Zr2CO in R-3m was studied in GGA-PBEsol, where its mean atomic volume equals 12.4 Å3/atom.
Within SCAN, CoNi2PtSi2 in P4mm (on the lattice of PtPdNi2Si2) is found to have a magnetization M of 0.15 μB per atom.
Within optPBE-vdW, In3Mg3Ni2Ru in P-62m is found to have a mean atomic volume of 17.9 Å3/atom.
Within r²SCAN, Ga7N3P2Sb2 in R3m is found to have a theoretical density of 5.396 g cm⁻³, an average nearest-neighbor distance ⟨dNN⟩ of 2.153 Å, an a-axis length of 3.689 Å, a lattice parameter c of 65.44 Å and a mean bond length between the N site and its 4 nearest neighbours of 2.121 Å.
Within r2SCAN+rVV10, GaMoNi in I4mm is found to have a mean atomic volume of 13.1 Å3/atom.
Within MS-PBEl, ScIn4N5 in I-4m2 is found to have a calculated minimum direct energy gap of 0.350 eV.
When CuAlS2 (I-42d) is measured, the highest zone-centre phonon is 446 cm⁻¹ (single crystal, 300 K, Raman scattering). Within PET-OMAD-S (machine-learned potential), chalcopyrite CuAlS2 in I-42d (remark: without LO-TO splitting) is found to have a highest optical phonon frequency at Γ of 431 cm⁻¹.
When Ag2ZnSiS4 (Pc) is measured, the optical gap is 3.28 eV. Ag2ZnSiS4 in Pc was studied in DD-r2SCANH+SOC, where its calculated minimum direct energy gap equals 3.527 eV.
AlGa2In3Sb6 in C222 was studied in r2SCAN+D3(BJ)-ATM, where its calculated energy gap equals 0.39 eV.
Within PBEsol+DMFT, SnTe4Ti in P3m1 is found to have a largest paramagnetic-state d-shell local moment at long times of 0.127 Bohr magnetons, a largest instantaneous d-electron local moment of 1.514 Bohr magnetons and a ratio of the quasiparticle effective mass to the band mass of 1.057.
Within GGA-PBEsol, Ag5Mg in R32 is found to have a mean atomic volume of 16.9 Å3/atom.
Within GGA-PBEsol, S4Se6Ti2Zr3 in P3m1 (remark: doubtful: it includes the strain energy of another functional's geometry) is found to have an enthalpy of formation of -1.33 eV/atom.